Calculated properties

With GLLB-SC, we obtain for NaNbO3 (Amm2, #38) (-3% strain applied along the [010] axis) a theoretical band gap Eg of 4.24 eV. In the lab, unstrained NaNbO3 (Pbcm) shows a band gap of 3.4 eV (photoconductivity).
With SevenNet-l3i5+D3(BJ) (machine-learned potential), we obtain for Cu2SnGeO6 (R3, #146) a formation energy of -1.14 eV/atom.
With PBEsol, we obtain for Ga3AlAs4 (Pm, #6) ((001) in-plane biaxial strain of +1%) a maximum distance from As to its first-shell neighbors of 2.481 Å and a strain perpendicular to the (001) plane of -0.428 %.
Calculations on InGa3N4 (P3m1, #156) with GW (G0W0 from PBE) yield a theoretical Eg^dir of 1.229 eV. Experimentally, In0.25Ga0.75N (alloy, wurtzite, P63mc) has a band gap of 2.71 eV (film, spectroscopic ellipsometry).
Calculations on Cu2Se (R-3m) with PBEsol (remark: without LO-TO splitting) yield a top zone-centre optical mode of 324 1/cm.
Calculations on Ir2Cu (I4/mcm, #140) with PBEsol yield a mass per unit volume of 18.42 g/cm^3, a mean NN distance of 2.391 Å, a unit-cell parameter a of 6.113 Å, a cell parameter along the c axis of 4.324 Å and a mean bond length between the Ir site and its 5 nearest neighbours of 2.566 Å.
Calculations on rhombohedral CsGeI3 with GW (G0W0 from PBE) yield a theoretical Eg^dir of 0.803 eV. In experiments on it, the band gap is 1.6 eV.
With PBEsol, we obtain for zinc-blende SiGe (F-43m) (+0.75% biaxial strain in the (001) plane) an average volume per atom of 21.7 Å^3/atom.